DFT results

When Li3NiF5 in No. 8 is calculated with r2SCAN+U, the largest atomic moment is 1.73 μB, the magnetisation is 0.00 T and the lead of parallel spins over the best other order is -20.4 meV per magnetic atom.

We ran r2SCAN on LiCu3O4 in No. 65 and found that its energy of formation is -0.94 eV per atom.

We ran r2SCAN+rVV10 on NaLuTe2 in No. 164 and found that its volume is 30.2 Å³ per atom.

We ran r2SCAN on NaIr3B2 in No. 191 and found that its density is 13.22 g/cm³ and its states at Fermi level is 0.363 per eV per atom.

When Cs2CaH4 in No. 139 is calculated with PBE, the volume is 23.8 Å³ per atom.

We ran r2SCAN on CaYMn4Ge4 in No. 123 and found that its volume is 18.5 Å³ per atom.

When CaLuCuS3 in R3m is calculated with HSEsol, the computed least direct gap is 2.80 eV, the density is 5.12 g/cm³ and the energy above competing phases is 37 meV/atom.

When TbHg3 in No. 221 is calculated with r2SCAN, the volume is 23.9 Å³ per atom.

When TlLu6Sc5O18 in No. 6 is calculated with HSE06, the computed band gap with spin-orbit coupling is 3.85 eV, the density is 8.00 g/cm³ and the energy above competing phases is 62 meV/atom.

We ran the RPA on formation and cohesion (on PBEsol's orbitals) on KBrO3 in No. 160 and found that its formation energy by the RPA is -0.68 eV per atom and its cohesive energy by the RPA is 2.49 eV per atom. Measurements on it find a formation enthalpy of -360 kJ/mol (at 298 K, from a table of recommended values).

We ran r2SCAN on Ca2MgTeO6 in No. 12 and found that its volume is 11.7 Å³ per atom.

When BaMnSbAs in Imm2 is calculated with r2SCAN, the largest atomic moment is 4.06 μB, the magnetisation is 0.00 T and the lead of parallel spins over the best other order is -381 meV per magnetic atom.

When MnMo2O8 in No. 2 is calculated with r2SCAN+U, the density is 5.08 g/cm³.

We ran r2SCAN+rVV10 on RbTlHg2Br6 in No. 11 and found that its volume is 32.4 Å³ per atom.

We ran r2SCAN on YHfRhAs2 in No. 160 and found that its volume is 21.1 Å³ per atom.

We ran r2SCAN+rVV10 on CsRbSn2O3 in No. 166 and found that its density is 4.93 g/cm³, its energy above competing phases is 6 meV/atom and its cohesive energy is 4.06 eV/atom.

We ran r2SCAN+rVV10 on Mg2TiO3(TeO3) in No. 148 and found that its bulk modulus is 61 GPa.

We ran r2SCAN+rVV10 on Ga(OH)F2 in No. 15 and found that its bulk modulus is 84 GPa.

When OsSeS in No. 198 is calculated with PBE, the density is 10.06 g/cm³, the energy above competing phases is 18 meV/atom, the cohesive energy is 4.95 eV/atom and the states at Fermi level is 0.04 per eV per atom.

We ran PBE on NbRhSn half-Heusler and found that its density is 8.77 g/cm³, its energy above competing phases is -118 meV/atom and its cohesive energy is 5.78 eV/atom. In experiments on it, the density is 9.06 g/cm³ (AgAsMg type, powder, X-ray density).

We ran r2SCANh on LiCdBO3 in P-1 and found that its computed band gap is 4.01 eV.

We ran r2SCAN on TaSiO4 in No. 141 and found that its net moment is 0.00 μB per atom.

We ran r2SCAN on ScNiSi2 in No. 71 and found that its energy of formation is -0.75 eV per atom.

We ran r2SCAN on RbPb2 in Imma and found that its net moment is 0.00 μB per atom.

When LaZrAs in I4/mmm is calculated with r2SCAN, the shear modulus is 41 GPa and the Young's modulus is 105 GPa.

We ran r2SCAN on BaCe2VN5 in Immm and found that its density is 6.92 g/cm³, its energy above competing phases is 92 meV/atom and its cohesive energy is 5.64 eV/atom.

When MnTc(BO3)2 in No. 148 is calculated with r2SCAN+U, the energy of formation is -2.30 eV per atom.

When C15 LuFe2 is calculated with PBE, the net moment is 1.01 μB per atom. When it is measured, the saturation moment per atom is 0.99 μB (C15).

When Sr2RhSbO6 in P21/c is calculated with PBE, the density is 6.32 g/cm³, the energy above competing phases is 47 meV/atom and the cohesive energy is 4.90 eV/atom.

We ran r2SCAN+rVV10 on Ag2SnTe3 in No. 12 and found that its volume is 26.2 Å³ per atom.

We ran PBE on TbFeSi2 in No. 63 (spin-restricted) and found that its volume is 16.6 Å³ per atom.

We ran r2SCAN on VOCl in Pmmn and found that its density is 3.34 g/cm³, its energy above competing phases is -12 meV/atom and its cohesive energy is 5.16 eV/atom. In experiments on it, the density is 3.45 g/cm³ (X-ray density).